Calculated properties

Formula	Symmetry	System	experiment	Method	Result
monoclinic K3Ce2PuSe6	#12	-	-	r²SCAN+rVV10	electrons per atom (filled shells, K 3p) 6.0; band centre from the valence band top (filled shells, K 3p) -14.39 eV; electrons per atom (filled shells, Ce 5d) 1.7; electrons per atom (filled shells, Ce 4f) 1.2; band centre from the valence band top (filled shells, Ce 4f) -0.25 eV; electrons per atom (filled shells, Pu 6d) 2.0
orthorhombic Ti3IrN	#74	recoil-free γ-ray resonance absorption by iridium-193	-	DFT-r2SCAN	isomer shift against Ir metal (Ir) 1.99 mm/s
cubic ScPdAuSn	#216	-	-	DFT-r2SCAN	interband ε2 (3 eV) 8.8; interband ε2 (5 eV) 12
Ba5Si2N6	P212121	-	-	DFT-r2SCAN	elastic constant (C44) 21.7 GPa; elastic constant (C55) 23.5 GPa; elastic constant (C66) 28.2 GPa
tetragonal Zr5Ge2Te	#140	-	-	DFT-r2SCAN	electrons per atom (filled shells, Te 5s) 1.6; band centre from the Fermi level (filled shells, Te 5s) -12.95 eV; electrons per atom (filled shells, Te 5p) 4.1; band centre from the Fermi level (filled shells, Te 5p) -4.94 eV
triclinic C16H20CuN4O6	#2	-	volume = 9.56 Å³/atom (293 K, diffraction)	r²SCAN+rVV10	volume 8.9 Å³ per atom
triclinic NaLi2TiCl6	#1	-	-	r²SCAN+U	quadrupole coupling size (Ti) 52.7 MHz; highest NQR line (Ti) 11.3 MHz
CaLa2Se3	Immm	-	-	r²SCAN+rVV10	energy of formation -2.25 eV per atom
rhombohedral K2Cd(CO3)2	#166	-	-	DFT-r2SCAN	calculated band gap 3.32 eV
hexagonal ScZrNi4Ga2	#187	-	-	DFT-r2SCAN	shear modulus 57.9 GPa; Young's modulus 154 GPa; Poisson ratio 0.33; density 7.40 g/cm³; hydrostatic bulk modulus 147 GPa; universal anisotropy index 0.08
hexagonal Zr3InC2	#194	-	-	DFT-r2SCAN	states at the Fermi level 0.25 per eV per atom
triclinic C14H14F2N2NiO10S2	#2	-	-	r²SCAN+rVV10 shifted to the HSE06 gap	refractive index at long wavelengths 1.74; electronic permittivity 3.02; refractive index at 589 nm 1.77; birefringence at long wavelengths 0.319; birefringence at 589 nm 0.352; Abbe number 30
C8H8ClCuN2	P-1	-	-	r²SCAN+rVV10	elastic constant (C11) 16.3 GPa; elastic constant (C12) 8.8 GPa; elastic constant (C13) 6.7 GPa; elastic constant (C22) 39.7 GPa; elastic constant (C23) 16.2 GPa; elastic constant (C33) 23.1 GPa
triclinic Li4FeSbPo2O12	#1	-	-	r²SCAN shifted to the HSE06 gap	refractive index at long wavelengths 2.49; electronic permittivity 6.21; refractive index at 589 nm 3.36; birefringence at long wavelengths 0.135; birefringence at 589 nm 0.527; onset of direct absorption at 1 per μm 1.92 eV
orthorhombic Ba2As2S5	#29	-	-	r²SCAN+rVV10	distance to the next valence band 0.00 eV
FeCo7	Fm-3m	-	-	DFT-r2SCAN	magnetisation 2.06 T; spin polarisation at Fermi level -59 %